First-principles data

Ti5Ir (Cmmm) by r²SCAN => net spin moment 0.0 μ_B/atom
In2AlN3 (Cmc2_1) by r²SCAN => bulk modulus B 162 GPa
wurtzite-derived Mg2SbN3 (Cmc2_1), reaction: release_N2 by the RPA on a reaction (on r²SCAN's orbitals, with some energies from r²SCAN) (remark: with the correction of another form of a product) => energy required to liberate one N2 molecule at the RPA level -0.12 eV per molecule
Mg4TeSe2S (P-4m2) by r²SCAN => κ_lat along the a axis at 300 K from the phonon Boltzmann equation in r2SCAN 12.36 W/(m·K), κ_L along b at 300 K (r2SCAN, phonon BTE) 12.36 W/(m·K), c-axis phonon thermal conductivity κ_ph at T = 300 K (Boltzmann transport equation, r²SCAN meta-GGA) 6.86 W/(m·K), thermal-conductivity-weighted median phonon mean free path at 300 K from r2SCAN BTE calculations 59.2 nm, average lattice thermal conductivity κ_L at 300 K without isotope scattering (Boltzmann transport equation, r2SCAN) 11.14 W/(m·K), 4ph share of heat-carrying phonon scattering at T = 300 K in r2SCAN 12 %
Y2HfN2 (Immm) by r²SCAN => crystallographic density D_x 7.72 g cm⁻³, formation energy with respect to competing phases 134 meV/atom, cohesive energy of the solid 6.30 eV/atom, DOS(E_F) 0.50 per eV per atom
CaCe2N3 (P6_3/mmc) by r²SCAN => average volume per atom 16 Å³ per atom
KBa3Bi4O12 (Pmm2) by G₀W₀@r²SCAN => band narrowing at E_F from r2SCAN to G0W0 -7 %, occupied quasiparticle bandwidth from one-shot GW on r2SCAN 13.69 eV, quasiparticle residue Z_F at the Fermi surface in G₀W₀ starting from r2SCAN 0.642
tungsten tetraboride (P6_3/mmc) by r²SCAN, with independent particles => 193 nm k value of the film 1.70, film refractive index at 193 nm 2.72
CdZrN2 (P3m1), (20-21) surface by r²SCAN => surface energy 1.5 J/m^2
RbPbIO6 (P6_322) by r²SCAN with independent particles and HSE06's gap, at 589 nm => birefringence at 589 nm (if below the direct band gap) 0.117, real part of the refractive index at 589 nm (provided the direct gap exceeds the photon energy) 1.83
Ba3AlSb3 (Cmce) by r²SCAN+rVV10 with the gap of HSE06, with independent particles => 193 nm k value of the film 1.98, film refractive index at 193 nm 1.11
Tb2Ni3B6 (Cmmm) by r²SCAN => bulk modulus B 197 GPa
AsTeSe2 (P1) by HSE06 with spin-orbit coupling => offset of the smallest direct gap above the band gap from the HSE06 hybrid functional with spin-orbit interaction 0.14 eV, valley splitting Δ_v of the valence band edge at the HSE06 level 0.000 meV, proportion of Rashba-type spin texture at the CB edge calculated with HSE06 35 %
LaRhS3 (Pnma), element: Rh by r²SCAN+rVV10, harmonic => RMS displacement of Rh along one axis at 298 K (r2SCAN) 0.065 Å
LiErCl4 (P2/c) by HSE (remark: 4f levels left out) => computed band gap 6.0 eV
AgAlTe2 (I-42d) by TASK => computed TASK lowest direct band gap minus fundamental band gap 0.00 eV
YMgO (Cmce) by r²SCAN => bulk modulus B 59 GPa
Sr4Hf3TiO12 (P-1) by PBE0, of the electrons alone, at long wavelengths => birefringence δ 0.013, RI 2.031
Cu2ZnSiSe2S2 (C2) by r²SCAN => maximum thickness-extensional electromechanical coupling k_t² 0.0 %, maximum longitudinal piezoelectric coefficient d_33 0.7 pC/N, maximum longitudinal piezoelectric constant e_33 0.06 C/m², largest transverse piezoelectric stress coefficient e31,f of a film clamped in plane 0.08 C/m², largest g_33 over all crystal orientations 8.1 mV m/N, (e31,f²/ε)_max 0.1 GPa
AgPS3 (C2/m) by r²SCAN => average volume per atom 22 Å³ per atom; vs expt.: volume = 21.13 Å³/atom (diffraction)
K3Ag(SCN)4 (P21/c) by a photodiode's simulation (drift-diffusion, with HSE06's gap and AMSET on r²SCAN's bands) => bandwidth (BW) as a photodiode 0.21 GHz, bandwidth-efficiency product (BEP) 0.21 GHz, photodiode saturation current density 8.1 A/cm², QE at 193 nm 100 %
HoIr3Ge7 (R-3c), (02-21) face by r²SCAN+rVV10 => surface energy 1.6 J/m^2
B1 magnesium sulfide by r²SCAN => κ_lat along the a axis at 300 K from the phonon Boltzmann equation in r2SCAN 16.96 W/(m·K), κ_L along b at 300 K (r2SCAN, phonon BTE) 16.96 W/(m·K), c-axis phonon thermal conductivity κ_ph at T = 300 K (Boltzmann transport equation, r²SCAN meta-GGA) 16.96 W/(m·K), thermal-conductivity-weighted median phonon mean free path at 300 K from r2SCAN BTE calculations 18.1 nm, average lattice thermal conductivity κ_L at 300 K without isotope scattering (Boltzmann transport equation, r2SCAN) 17.87 W/(m·K), 4ph share of heat-carrying phonon scattering at T = 300 K in r2SCAN 21.1 %
elpasolite cesium silver antimony chloride, (111) face by r²SCAN+rVV10 => surface energy 0.3 J/m^2